## 2H-WS₂ (P6₃/mmc)
vdW-DF2 results
Hill shear modulus: 29.63 GPa
E_Hill: 74.39 GPa
stiffness matrix element C11: 193.0 GPa
stiffness matrix element C12: 50.90 GPa
stiffness matrix element C13: 10.75 GPa
measured: WS2 (P63/mmc): Young's modulus 302.4 GPa (monolayer)

## Na₂MnI₆ (Fm3̄m)
MS1 results
cell volume per atom: 39.3 Å³/atom

## ScPtCuAl (F4̄3m)
r2SCAN results
E_form: -0.87 eV per atom

## PuRh₂Si₂ (I4/mmm), +3% biaxial strain in the (100) plane, other dimensions held
r2SCAN results
remark: not the ground state
DOS within ~0.2 eV of E_F: 0.742 states/eV per atom
spin polarisation of the electronic states near the Fermi level: 48.97 %
maximum site-projected spin moment: 5.172 μ_B
strain energy per atom: 21.82 meV per atom
direction-averaged in-plane stress σ_ip (positive for tension): 7.907 GPa

## Sr₂InBi₅ (I4/mmm)
PBEsol results
DOS within ~0.2 eV of E_F: 0.556 states/eV per atom

## rock-salt InTe, at 1.5 GPa
HSE06 results
cell volume per atom: 29.0 Å³/atom
measured: InTe (Fm-3m) at ambient pressure: volume 29.22 Å³/atom (diffraction)

## Ba₃As₂S₈ (P3̄m1)
PBEsol results
θ_D from elastic constants: 234.5 K

## CdY (Pm3̄m)
optB88-vdW results
cell volume per atom: 26.2 Å³/atom
measured: volume 25.72 Å³/atom (diffraction)